DFT results

Formula & Space group & expt. & Method & Volume [Å³ per atom] \\
\hline
C2H10N2S4W & P212121, No. 19 & volume 12.54 Å³/atom (293 K, diffraction) & r²SCAN+rVV10 & 12 \\
C4H6N6O5 & P21, No. 4 & volume 10.02 Å³/atom (173 K, diffraction) & r²SCAN+rVV10 & 9 \\
C16H15 & P-1 & - & r²SCAN+rVV10 & 9 \\
W2Ni5Ir2 & P-1, No. 2 & - & r2SCAN & 13 \\
ScMg3Pd6 & P21/m, No. 11 & - & r2SCAN & 16 \\
Y2ScSi2 & Immm, No. 71 & - & r2SCAN & 22 \\
K3NaTe4 & Immm & - & r²SCAN+rVV10 & 40 \\
Sc8RhZn2 & C2/m & - & r2SCAN & 21 \\
Rb2GeCl5F & I4mm, No. 107 & - & r²SCAN+rVV10 & 25 \\
NbVSi4 & P2, No. 3 & - & r2SCAN & 14 \\
RuIrGe2 & Pmc21, No. 26 & - & r2SCAN & 15 \\
TcO3 & Pm-3m, No. 221 & - & r2SCAN & 13 \\
Mg2ScO2(PO4) & C2/c, No. 15 & - & r2SCAN & 11 \\
FrUZrTe5 & Pmma, No. 51 & - & r²SCAN+rVV10 & 36 \\
BaPd4Si2 & P42/mnm, No. 136 & - & r2SCAN & 18 \\
LaHBrCl & R3m, No. 160 & - & r²SCAN+rVV10 & 24 \\
Ti2Te & I4/mmm, No. 139 & - & r2SCAN & 18 \\
RbEr2Cu3Se5 & Cmcm, No. 63 & volume 22.87 Å³/atom (diffraction) & r2SCAN & 23 \\
CaScMg4 & F-43m, No. 216 & - & r2SCAN & 26 \\
Y2Pd2Sn & Immm & - & r2SCAN & 22 \\
AgSbSe2 & C2/c, No. 15 & - & r²SCAN+rVV10 & 25 \\
Sr2InUO6 & P21/c, No. 14 & - & r²SCAN+U & 15 \\
Ba3PbTa2O9 & P-3m1, No. 164 & - & r2SCAN & 16 \\
C9H10N2O4 & P-1, No. 2 & - & r²SCAN+rVV10 & 9 \\